hcp Re in P63/mmc, at 7.5 GPa / rev-vdW-DF2 (remark: doubtful) / average band velocity magnitude at EF: 5.170 10⁵ m/s
magnesium zinc oxide (MgZn3O4) in Pm-3m, No. 221 / PET-OMAD-S (machine-learned potential) / K0: 173 GPa
TiSiO4 in Cmmm, No. 65 / DFT (PBEsol) (remark: doubtful) / lowest zone-center optical phonon frequency (negative if imaginary): 93.71 cm^-1
antifluorite Mg2Si / GW (G₀W₀@PBE) / calculated minimum direct band gap: 2.453 eV [observed: smallest direct gap = 2.17 eV]
B2 ScPt / DFT (PBE) / DOS near EF (about ±0.2 eV): 0.596 states/eV per atom / average band velocity magnitude at EF: 7.516 10⁵ m/s / unscreened plasma energy averaged over polarisation directions: 7.083 eV / ρ0λ averaged over transport directions: 7.525 10⁻¹⁶ Ω m²
TaZr2C2N in P3m1, No. 156 / PET-OMAD-S (machine-learned potential) / lowest zone-center optical phonon frequency (negative if imaginary): 111.9 cm^-1
B1 KF / DFT (PBE) / isotropic shear modulus μ (Hill approximation): 16.76 GPa / E_VRH: 42.30 GPa / C11: 60.69 GPa / C12: 14.04 GPa / C44: 13.40 GPa / isotropic Poisson ratio (VRH): 0.262 [observed: shear modulus = 16 GPa, Young's modulus = 41 GPa, C11 = 65.6 GPa (NaCl type, single crystal, 298 K), C12 = 14.27 GPa (single crystal, 298 K), C44 = 12.52 GPa (NaCl type, single crystal, 300 K, adiabatic), Poisson's ratio = 0.274 (298 K)]
IrRhCu6 intermetallic in P-6m2, No. 187 / DFT (PBE) / DOS near EF (about ±0.2 eV): 0.908 states/eV per atom